{"formula": "VPd3", "sg": "P63/mmc, no. 194", "case": "-0.75% (0001) biaxial strain", "xc": "rVV10", "V/N [Å^3/atom]": 14.9, "expt.": "unstrained VPd3 (I4/mmm): volume 14.34 Å³/atom (diffraction)"}
{"formula": "V5Se2S2", "sg": "C2/m", "xc": "HSE12s", "V/N [Å^3/atom]": 14.4}
{"formula": "BaLa2O2", "sg": "I4/mmm", "case": "+3% biaxial strain in the (110) plane", "xc": "r2SCAN meta-GGA", "V/N [Å^3/atom]": 36.5}
{"formula": "Cd3BeS4", "sg": "R-3m, no. 166", "xc": "r2SCAN meta-GGA", "V/N [Å^3/atom]": 18.3}
{"formula": "Pb4S2SeTe", "sg": "R3m, no. 160", "case": "R3m ordered phase, 20% dissimilar pairs", "xc": "DFT (PBEsol)", "V/N [Å^3/atom]": 28.1}
{"formula": "CuCo", "sg": "Pmma", "xc": "DFT (PBEsol)", "V/N [Å^3/atom]": 10.9}
{"formula": "CuAuSn8", "sg": "C222, no. 21", "case": "+0.8% (010) biaxial strain", "xc": "DFT (PBEsol)", "V/N [Å^3/atom]": 24.2}
{"formula": "La2YIn3S6", "sg": "C2/m, no. 12", "case": "+0.75% (010) biaxial strain", "xc": "HSE06 hybrid DFT", "V/N [Å^3/atom]": 28.2}
{"formula": "Al4P3Bi", "sg": "I-42m, no. 121", "xc": "PBEsol+D3(BJ)", "V/N [Å^3/atom]": 22.2}
{"formula": "AuSbO2", "sg": "R-3m", "case": "-1% biaxial strain in the (0001) plane", "xc": "MS1", "V/N [Å^3/atom]": 17.2}
{"formula": "α-KrF2", "case": "pressurized to 1 GPa", "xc": "HSE06+D3", "V/N [Å^3/atom]": 18.4}
{"formula": "TaNb10", "sg": "C2/m, no. 12", "xc": "GFN1-xTB (tight binding)", "V/N [Å^3/atom]": 18.8}
{"formula": "SnSi7C8", "sg": "R3m, no. 160", "case": "-1% (0001) biaxial strain", "xc": "r2SCAN meta-GGA", "V/N [Å^3/atom]": 10.8}
{"formula": "Sc2CuC2", "sg": "C2/m, no. 12", "case": "[001] axis strained uniaxially by -3%", "xc": "r2SCAN meta-GGA", "V/N [Å^3/atom]": 13.6}
{"formula": "Cu2CdSnSeTe3", "sg": "Cm", "case": "-3% uniaxial strain along [100]", "xc": "MACE-MPA-0 (machine-learned potential)", "V/N [Å^3/atom]": 29.4}
{"formula": "ZrTa2C3", "sg": "Immm, no. 71", "xc": "r2SCAN meta-GGA", "V/N [Å^3/atom]": 11.7}